When half-Heusler ScNiSb (No. 216) is calculated with r2SCAN, the atomic volume is 18.7 Å³/atom.

When actinium nitride (AcN) (No. 186) is calculated with r2SCAN+rVV10, the atomic volume is 24.6 Å³/atom.

When Zr3Ta3N (No. 227) is calculated with r2SCAN, the atomic volume is 18.0 Å³/atom.

We ran r2SCAN+rVV10 on tetragonal sodium tantalate and found that its atomic volume is 11.8 Å³/atom. Measurements on NaTaO3 (Pnma) find a volume of 11.74 Å³/atom (diffraction).

When rhombohedral germanium selenide is calculated with r2SCAN+rVV10, the atomic volume is 22.9 Å³/atom. Experiment gives GeSe (Pnma) a volume of 22.91 Å³/atom (diffraction).

We ran r2SCAN on NaAsTeO6 (No. 163) and found that its atomic volume is 12.4 Å³/atom.

We ran r2SCAN on SrGe2O5 (No. 15) and found that its atomic volume is 15.3 Å³/atom.

We ran PBEsol on TiRhAs (Pnma) and found that its atomic volume is 14.7 Å³/atom. Measurements on TiRhAs (Pnma) find a volume of 14.88 Å³/atom (diffraction).

We ran r2SCAN on NaPb7 (No. 225) and found that its atomic volume is 30.3 Å³/atom.

When MgCo2Mn2O8 (No. 44) is calculated with r2SCAN, the atomic volume is 10.1 Å³/atom.

When defect chalcopyrite cadmium indium telluride is calculated with r2SCAN, the atomic volume is 36.4 Å³/atom. Measurements on CdIn2Te4 (I-4) find a volume of 34.10 Å³/atom (diffraction).

We ran r2SCAN on Mg3SnO (No. 221) and found that its atomic volume is 16.4 Å³/atom.

When MgCdZn2Te4 (No. 121) is calculated with r2SCAN, the atomic volume is 31.4 Å³/atom.

When Cd4OSe3 (No. 215) is calculated with r2SCAN, the atomic volume is 25.1 Å³/atom.

When ordered Mg0.5Zn0.5S (No. 115) is calculated with r2SCAN+rVV10, the atomic volume is 20.9 Å³/atom.

When Ca3Bi2O (No. 63) is calculated with HSE06, the atomic volume is 26.9 Å³/atom.

We ran r2SCAN+rVV10 on AsSe2 (No. 164) and found that its atomic volume is 23.2 Å³/atom.

When InGa3N4 (I-42m) is calculated with HSE06, the atomic volume is 12.3 Å³/atom.

We ran r2SCAN on YFeAl (P-62m) and found that its atomic volume is 19.1 Å³/atom.

When LiVF4 (No. 14) is calculated with r2SCAN, the atomic volume is 10.8 Å³/atom.

When Sr6Fe(CN2)2N3 (No. 18) is calculated with r2SCAN, the atomic volume is 17.6 Å³/atom. As measured, it has a volume of 17.62 Å³/atom (295 K, diffraction).

When Mo3Sb2O12 (No. 14) is calculated with HSE06, the atomic volume is 15.2 Å³/atom.

When ScSbS3 (No. 62) is calculated with r2SCAN, the atomic volume is 23.7 Å³/atom.

We ran HSE06 on ordered Ga0.5Al0.5P (No. 115) and found that its atomic volume is 20.4 Å³/atom.